First-principles data

According to HSE06, YPS (Pnma) has a theoretical largest eigenvalue gap in the neighborhood of the Fermi level of 0.925 eV and a theoretical HOMO-LUMO gap of 0.925 eV.

According to r2SCAN+rVV10, a substitutional calcium impurity at the magnesium site (Ca_Mg) in AlMgNO (No. 29) (1 in every 8 substituted) has a theoretical largest eigenvalue gap in the neighborhood of the Fermi level of 3.409 eV and a theoretical HOMO-LUMO gap of 3.409 eV.

Experiment gives Cd0.75Hg0.25Te (alloy, F-43m) an optical gap of 1.15 eV (film, electrodeposited as x = 0.72, annealed at 300 C with Hg loss, optical absorption). According to DD-RSH-CAM, a substitutional sulfur impurity at the tellurium site (S_Te) (next to 4 Cd) in ordered Cd0.75Hg0.25Te (No. 38) (1 in every 16 substituted) has a theoretical largest eigenvalue gap in the neighborhood of the Fermi level of 1.149 eV and a theoretical HOMO-LUMO gap of 1.149 eV.

According to HSE06, a neutral fluorine-site vacancy (V_F) (2-fold site) in CsCOF3 (No. 14) (24-atom supercell) has a theoretical largest eigenvalue gap in the neighborhood of the Fermi level of 3.370 eV, a theoretical HOMO-LUMO gap of 3.370 eV, a net spin magnetization integrated over the cell of 1 Bohr magnetons and a maximum local spin moment of 0.218 Bohr magnetons.

According to M11, AlIn3Sc2N6 (No. 25) has a theoretical largest eigenvalue gap in the neighborhood of the Fermi level of 7.443 eV and a theoretical HOMO-LUMO gap of 7.443 eV.

At the r2SCAN level, a substitutional scandium impurity at the titanium site (Sc_Ti) in AlAuTi (No. 216) (1 in every 8 substituted) shows a theoretical largest eigenvalue gap in the neighborhood of the Fermi level of 0.703 eV and a theoretical HOMO-LUMO gap of 0.000 eV.

As measured, undoped Ta2O5 (phase not stated) has a band gap of 3.9 eV. According to HSE06, Sn substituting for Ta in Ta2O5 (Cmmm) (8.33% Sn) has a theoretical largest eigenvalue gap in the neighborhood of the Fermi level of 3.718 eV and a theoretical HOMO-LUMO gap of 0.000 eV.

According to HSEsol, a sheet of ZrTiSnS6 has a theoretical largest eigenvalue gap in the neighborhood of the Fermi level of 1.335 eV and a theoretical HOMO-LUMO gap of 1.335 eV.

At the HSE06 level, a neutral arsenic-site vacancy (V_As) (site 3 of 3) in Ga6InP4As3 (No. 8) (42-atom supercell) (remark: doubtful) shows a theoretical largest eigenvalue gap in the neighborhood of the Fermi level of 0.472 eV, a net spin magnetization integrated over the cell of 1 Bohr magnetons and a maximum local spin moment of 0.128 Bohr magnetons.

When Ga0.6Al0.4As (alloy, F-43m) is measured, the band gap is 1.92 eV (film, 296 K, band-edge photoluminescence peak energy, composition by AES). According to r2SCAN, a substitutional silicon impurity at the gallium site (Si_Ga) (site 2 of 2) in ordered Ga0.6Al0.4As (No. 119) (1 in every 9 substituted) has a theoretical largest eigenvalue gap in the neighborhood of the Fermi level of 1.420 eV and a theoretical HOMO-LUMO gap of 0.000 eV.

At the r2SCAN level, a substitutional lead impurity at the silver site (Pb_Ag) in stannite SnZnAg2S4 (1 in every 8 substituted) shows a theoretical largest eigenvalue gap in the neighborhood of the Fermi level of 0.702 eV and a theoretical HOMO-LUMO gap of 0.000 eV.

At the HSE06 level, a neutral aluminum-site vacancy (V_Al) (site 1 of 2) in ordered Sc0.4Ga0.2Al0.4N (No. 160) (40-atom supercell) shows a theoretical largest eigenvalue gap in the neighborhood of the Fermi level of 0.929 eV and a theoretical HOMO-LUMO gap of 0.000 eV.

According to HSE06, a substitutional iron impurity at the rhodium site (Fe_Rh) (7-fold site) in Rh5Nb4As5 (No. 5) (1 in every 10 substituted) has a theoretical largest eigenvalue gap in the neighborhood of the Fermi level of 0.852 eV, a theoretical HOMO-LUMO gap of 0.852 eV, a net spin magnetization integrated over the cell of 1 Bohr magnetons and a maximum local spin moment of 1.988 Bohr magnetons.

At the r2SCANh level, a neutral O vacancy in SrSc2O4 (Fd-3m) (56-atom cell) shows a theoretical largest eigenvalue gap in the neighborhood of the Fermi level of 3.337 eV and a theoretical HOMO-LUMO gap of 1.510 eV.

At the r2SCAN+D3(BJ)-ATM level, C substituting for N (3-fold site) in BaN3Cl (P21/m) (1 in 18) shows a theoretical largest eigenvalue gap in the neighborhood of the Fermi level of 2.752 eV and a theoretical HOMO-LUMO gap of 1.028 eV.

According to TASK, In7P4As3 (P1) has a theoretical largest eigenvalue gap in the neighborhood of the Fermi level of 1.169 eV and a theoretical HOMO-LUMO gap of 1.169 eV.

According to DD-r2SCANH, a substitutional phosphorus impurity at the antimony site (P_Sb) in LiCs2Sb (No. 63) (1 in every 8 substituted) has a theoretical largest eigenvalue gap in the neighborhood of the Fermi level of 2.070 eV and a theoretical HOMO-LUMO gap of 2.070 eV.

According to SCAN0, Pd substituting for Ir in Cs2KIrBr6 (Fm-3m) (1 in 4) (remark: doubtful) has a theoretical largest eigenvalue gap in the neighborhood of the Fermi level of 1.383 eV and a theoretical HOMO-LUMO gap of 1.383 eV.

At the HSE06 level, InGaB2N4 (I-42m) shows a theoretical largest eigenvalue gap in the neighborhood of the Fermi level of 3.369 eV and a theoretical HOMO-LUMO gap of 3.369 eV.

At the SOGGA level, SrCaNI (R3m) shows a theoretical largest eigenvalue gap in the neighborhood of the Fermi level of 2.068 eV and a theoretical HOMO-LUMO gap of 2.068 eV.

At the HSE06 level, a substitutional arsenic impurity at the nitrogen site (As_N) in AgNCO (No. 148) (1 in every 12 substituted) shows a theoretical largest eigenvalue gap in the neighborhood of the Fermi level of 2.122 eV and a theoretical HOMO-LUMO gap of 2.122 eV.

At the HISS+SOC level, SnPb2Se2Te (No. 156) shows a theoretical largest eigenvalue gap in the neighborhood of the Fermi level of 0.409 eV and a theoretical HOMO-LUMO gap of 0.409 eV.

Experiment gives undoped TiZnO3 (R-3) a band gap of 3.06 eV. According to r2SCANh, a neutral oxygen-site vacancy (V_O) (2-fold site) in TiZnO3 (No. 2) (30-atom supercell) has a theoretical largest eigenvalue gap in the neighborhood of the Fermi level of 3.160 eV and a theoretical HOMO-LUMO gap of 3.160 eV.

Experimentally, undoped MnSr2Ge2OS6 (P-421m) has a band gap of 3.2 eV (powder, diffuse reflectance). According to DSH, a substitutional chlorine impurity at the oxygen site (Cl_O) in melilite-type MnSr2Ge2OS6 (1 in every 4 substituted) (remark: not the ground state; doubtful: the k-mesh, or the interpolation on it, may be too coarse) has a theoretical largest eigenvalue gap in the neighborhood of the Fermi level of 2.782 eV and a theoretical HOMO-LUMO gap of 1.058 eV.

At the SCAN level, a neutral aluminum-site vacancy (V_Al) (site 2 of 3) in ordered Ga0.5Al0.5As (No. 1) (24-atom supercell) shows a theoretical largest eigenvalue gap in the neighborhood of the Fermi level of 0.867 eV and a theoretical HOMO-LUMO gap of 0.000 eV.

According to HSE06, ordered Ge1.5Si15.5Ga (No. 42) (well-separated dopants) has a theoretical largest eigenvalue gap in the neighborhood of the Fermi level of 0.507 eV and a theoretical HOMO-LUMO gap of 0.000 eV.

At the GW (G0W0 from r2SCAN) level, Al3GaIn2As6 (No. 1) shows a theoretical largest eigenvalue gap in the neighborhood of the Fermi level of 1.546 eV and a theoretical HOMO-LUMO gap of 1.546 eV.

According to HSE06+SOC, a substitutional tellurium impurity at the chlorine site (Te_Cl) in ReTl2Cl6 (No. 225) (1 in every 24 substituted) (remark: not the ground state; doubtful: the moment doesn't fit the electron count, so bands are partly filled on this k-mesh) has a theoretical largest eigenvalue gap in the neighborhood of the Fermi level of 0.880 eV, a net spin magnetization integrated over the cell of 6.693 Bohr magnetons, a maximum local spin moment of 2.487 Bohr magnetons and a largest single-atom μ_orb (magnitude) of 0.062 Bohr magnetons.

At the HSE06 level, Sn2Si5CGe6 (No. 1) shows a theoretical largest eigenvalue gap in the neighborhood of the Fermi level of 0.910 eV and a theoretical HOMO-LUMO gap of 0.910 eV.

According to r2SCAN50, a neutral C vacancy in KBC4N4 (I41/a) (40-atom cell) has a theoretical largest eigenvalue gap in the neighborhood of the Fermi level of 9.102 eV, a theoretical HOMO-LUMO gap of 9.102 eV, a net spin magnetization integrated over the cell of 2 Bohr magnetons and a maximum local spin moment of 1.213 Bohr magnetons.

At the HSE06 level, a substitutional beryllium impurity at the boron site (Be_B) in CdB2GeO6 (No. 148) (1 in every 8 substituted) shows a theoretical largest eigenvalue gap in the neighborhood of the Fermi level of 4.446 eV, a theoretical HOMO-LUMO gap of 0.589 eV, a net spin magnetization integrated over the cell of 1 Bohr magnetons and a maximum local spin moment of 0.230 Bohr magnetons.

According to B3LYP, a substitutional vanadium impurity at the copper site in SnHgCu2Te4 (No. 121) (1 in every 8 substituted) (remark: doubtful: the moment doesn't fit the electron count, so bands are partly filled on this k-mesh) has a theoretical largest eigenvalue gap in the neighborhood of the Fermi level of 0.223 eV, a theoretical HOMO-LUMO gap of 0.000 eV, a net spin magnetization integrated over the cell of 3.25 Bohr magnetons and a maximum local spin moment of 2.711 Bohr magnetons.